DFT results

Formula & Symmetry & Theory & Remark & Result & experimental value \\
\hline
orthorhombic GdPd$_{2}$Ga & #62 & r2SCAN & - & crystal density 9.88 g/cm3; energy above the convex hull of competing phases -19 meV/atom; cohesion energy 4.65 eV/atom; DOS(E$_{F}$) 0.52 per eV per atom & - \\
tetragonal Co$_{2}$ReO$_{6}$ & #102 & r2SCAN+U & - & largest atomic magnetic moment 2.56 μ_B; magnetisation μ$_{0M}$ 0.00 T; magnetic energy difference ΔE = E$_{other}$ − E$_{FM}$ (lowest-energy other order) -2 meV per magnetic atom & - \\
Cu2Al2Si & P-3m1 & r2SCAN & - & volume per atom 14 Å^3/atom & - \\
orthorhombic RbAuS$_{2}$ & #47 & r2SCAN & - & formation energy per atom -0.7 eV/atom & - \\
TeSe2 & C2 & diffusion Monte Carlo on cohesion (with LDA's fixed nodes) & - & E$_{coh}$ (DMC) 2.44 eV/atom & - \\
orthorhombic TlFeCrO$_{5}$ & #46 & r2SCAN+U & - & formation energy per atom -1.5 eV/atom & - \\
Cs2GaAlH4 & Pmc21 & r2SCAN & - & formation energy per atom -0.3 eV/atom & - \\
orthorhombic Cu$_{2}$HfCl$_{4}$F$_{2}$ & #69 & r2SCAN+rVV10 & - & magnetic moment 0.0 μ_B/atom & - \\
cesium silver manganese fluoride (Cs₂AgMnF₆) & P4₂/mnm & r2SCAN & - & largest atomic magnetic moment 3.28 μ_B; magnetisation μ$_{0M}$ 0.27 T; magnetic energy difference ΔE = E$_{other}$ − E$_{FM}$ (lowest-energy other order) 6.4 meV per magnetic atom & - \\
EuNi2 & P63/mmc & r2SCAN & - & volume per atom 16 Å^3/atom & - \\
tetragonal VMo$_{9}$ & #83 & r2SCAN & - & bulk elastic modulus 266 GPa & - \\
O3-NaScO$_{2}$ & - & PBE0 & - & formation energy per atom -3.0 eV/atom & - \\
monoclinic NiFe$_{3}$MoO$_{8}$ & #8 & r2SCAN+U & the magnetic order is undecided & magnetic moment 0.0 μ_B/atom & - \\
RbSr2InBr6 & P21/m & HSE06 & - & theoretical band-gap energy 4.4 eV & - \\
hexagonal Zr$_{2}$AlN & #194 & the learned potential PET-MAD, at its own relaxed structure and not DFT's & - & relaxed volume (MLIP only) 16.42 Å^3/atom; formation energy from geometry optimization with a machine learning interatomic potential alone -1.202 eV/atom; MLIP E$_{hull}$ (MLIP-relaxed structure) 79 meV/atom & - \\
CeCu2In & Fm-3m & PBE & - & bulk elastic modulus 81 GPa & bulk modulus = 97 GPa (295 K, powder X-ray diffraction under pressure) \\